DFT results

crystal  symmetry  system  measured  method  computed minimum direct energy gap [eV]
(11-20)-oriented Pb4SnTe5 surface  R-3m, #166  t_film = 4.5 Å  Pb0.8Sn0.2Te (alloy, Fm-3m): band gap 0.21 eV (300 K, p-type, near-surface region, from extrapolation of capacitance curve, electrolyte capacitance-voltage)  HSE06  1.585
(110)-oriented chalcopyrite CuGaSe2 surface  I-42d, #122  t_film = 7.8 Å  bulk CuGaSe2 (chalcopyrite, I-42d): band gap 1.7 eV (direct)  HSE06  2.200
(11-20)-oriented CuPt-type InGaP2 surface  -  t_film = 7.9 Å  bulk Ga0.5In0.5P (CuPt-ordered, R3m): band gap 1.85 eV (298 K, ordered alloy, smallest gap observed)  HSE06@PBE  1.513
(11-20)-oriented Al2PSb surface  R3m, #160  t_film = 4.1 Å  -  HSE06  2.610
MoSSe  P6_3mc, #186  two-dimensional (2D) nanosheet, layer count 3  -  r²SCAN  0.494
B3 BeS  -  -  -  PBE  5.588
Al2NP  P3m1  (11-20) surface, 7.0 Å film  -  HSE06  2.397
(11-20)-oriented Ga3Al2P4As surface  R3m, #160  t_film = 3.9 Å  -  r2SCAN+D3(BJ)-ATM  2.417
(100)-oriented trirutile MgSb2O6 surface  -  t_film = 7.1 Å  bulk MgSb2O6 (P42/mnm): optical gap 4.05 eV (the middle of three measurements from 3.86 to 4.3 eV, at an unstated temperature)  MS2  2.224
SnO  Pmn21  sheet, 2 layers  bulk SnO (P4/nmm): smallest direct gap 2.5 eV  LDA  2.416
(010)-oriented BaGa2As2 surface  P2_1/c, #14  t_film = 15.2 Å  -  PBE  0.710
(101)-oriented ThCr2Si2-type BaZn2P2 surface  -  t_film = 7.6 Å  -  optB88-vdW  0.698
chalcopyrite CuInSe2  -  -  band gap 1.04 eV (chalcopyrite, 300 K)  HSE06  0.666
CdCl2-type CdBr2  R-3m, #166  -  band gap 4.5 eV  HSE06  4.150
PbCdTe2  R-3m  (11-20) surface, 4.4 Å film  -  LDA  1.367
GeO2  I4_1/amd, #141  -  GeO2 (rutile, P42/mnm): band gap 4.68 eV  RPBE  2.985
tetradymite-type Bi2Se2Te  -  two-dimensional (2D) nanosheet, layer count 3  bulk Bi2Se2Te (alloy, R-3m): band gap 0.25 eV (ARPES at 10-80 K)  PBE+D3(BJ)  0.647
(010)-oriented monoclinic ZrO2 surface  -  t_film = 10.4 Å  bulk ZrO2 (monoclinic, P21/c): smallest direct gap 5.3 eV (electron energy loss spectroscopy)  PBE0@PBE  4.133
(11-20)-oriented wurtzite SiC surface  -  H-terminated 7.7 Å slab  bulk SiC (cubic, F-43m): smallest direct gap 6.0 eV (300 K)  PBE  3.084
2H-SnS2  -  two-dimensional (2D) nanosheet, layer count 2  bulk SnS2 (CdI2 type, P-3m1): smallest direct gap 2.88 eV (single crystal, forbidden direct transitions, optical absorption)  HSE06  2.592
WSTe  R3m  -  -  HSE06@PBE  1.944
(010)-oriented YInB2N4 surface  Cm, #8  t_film = 5.8 Å  -  PBEsol  0.834
SnSSe  P3m1, #156  two-dimensional (2D) nanosheet, layer count 4  -  HSE06@PBE  1.666
(100)-oriented YScInN3 surface  C2/m, #12  t_film = 14.7 Å  -  r²SCAN  0.870